Calculated properties

According to PBE+U, NiCrY2O6 (No. 14) has a lattice parameter a of 7.645 Å, a b-axis lattice constant of 5.267 Å, a lattice constant c of 5.577 Å and a conventional unit-cell parameter β of 90.60 °.

Experimentally, Ta3N5 (Cmcm) has a = 3.893, b = 10.264, c = 10.264 Å (diffraction, on the paper's own axes). Experimentally, unstrained Ta3N5 (Cmcm) has a density of 9.85 g/cm³. At the GGA-PBE level, Ta3N5 (No. 63) (-3.6% (001) biaxial strain) shows a lattice parameter a of 3.766 Å, a b-axis lattice constant of 9.941 Å, a lattice constant c of 10.68 Å, a density of 10.19 g/cm³, a ⟨dNN⟩ of 1.964 Å and a minimum first-shell distance around N of 1.925 Å.

When NbP (I41md) is measured, a = 3.325, c = 11.38 Å (NbP type, room-temperature phase) and the density is 6.54 g/cm³ (tetragonal, theoretical density). At the GGA-PBEsol level, NbP (No. 109) shows a lattice parameter a of 3.318 Å, a lattice constant c of 11.29 Å, a density of 6.620 g/cm³, a ⟨dNN⟩ of 2.517 Å and a shortest interatomic distance involving Nb of 2.517 Å.

At the GGA-PBE level, MoNb (No. 65) shows a lattice parameter a of 3.225 Å, a b-axis lattice constant of 4.593 Å, a lattice constant c of 4.522 Å, a density of 9.364 g/cm³ and a ⟨dNN⟩ of 2.777 Å.

At the GGA-PBE level, FeLiC2O6 (No. 155) (uniaxially strained by -0.75% along [0001]) shows a lattice parameter a of 4.636 Å, a lattice constant c of 16.12 Å, a density of 3.035 g/cm³, a ⟨dNN⟩ of 1.468 Å, a minimum first-shell distance around C of 1.296 Å and a longest C bond length in the first coordination shell of 1.296 Å.

At the rev-vdW-DF2 level, Pb5C3Ge2 (No. 156) (P = 3 GPa) shows a lattice parameter a of 3.653 Å, a lattice constant c of 19.24 Å, a density of 9.089 g/cm³, a ⟨dNN⟩ of 2.454 Å, a minimum first-shell distance around Pb of 2.258 Å and a longest Pb bond length in the first coordination shell of 2.979 Å.

According to GGA-PBEsol, B2 MoW (No. 221) has a lattice parameter a of 3.141 Å, a density of 15.00 g/cm³ and a ⟨dNN⟩ of 2.720 Å.

According to GGA-PBEsol, Ti3MoSi4 (Pmmm) has a lattice parameter a of 3.492 Å, a b-axis lattice constant of 4.308 Å, a lattice constant c of 7.513 Å, a density of 5.171 g/cm³, a ⟨dNN⟩ of 2.561 Å and a minimum first-shell distance around Si of 2.555 Å.

At the GGA-PBE level, AlIn2Y2N5 (No. 44) (P = 9 GPa) shows a lattice parameter a of 3.254 Å, a b-axis lattice constant of 4.706 Å, a lattice constant c of 16.10 Å, a density of 6.794 g/cm³, a ⟨dNN⟩ of 2.239 Å and a minimum first-shell distance around In of 2.228 Å.

When Ti2O3 (R-3c) is measured, a = 5.16, c = 13.57 Å and the density is 4.6 g/cm³ (hexagonal, theoretical density). According to GGA-PBEsol, corundum-type Ti2O3 (R-3c) has a lattice parameter a of 5.044 Å, a lattice constant c of 13.89 Å, a density of 4.679 g/cm³, a ⟨dNN⟩ of 2.000 Å, a minimum first-shell distance around O of 2.000 Å and a longest O bond length in the first coordination shell of 2.057 Å.

According to GGA-PBEsol, InCuO (Cmme) (at 6 GPa) (remark: doubtful) has a lattice parameter a of 6.041 Å, a b-axis lattice constant of 8.820 Å and a relative volume change of -13.41 %.

At the GGA-PBE level, PdPtV6 (No. 123) shows a lattice parameter a of 4.159 Å, a lattice constant c of 6.434 Å, a density of 9.061 g/cm³ and a ⟨dNN⟩ of 2.628 Å.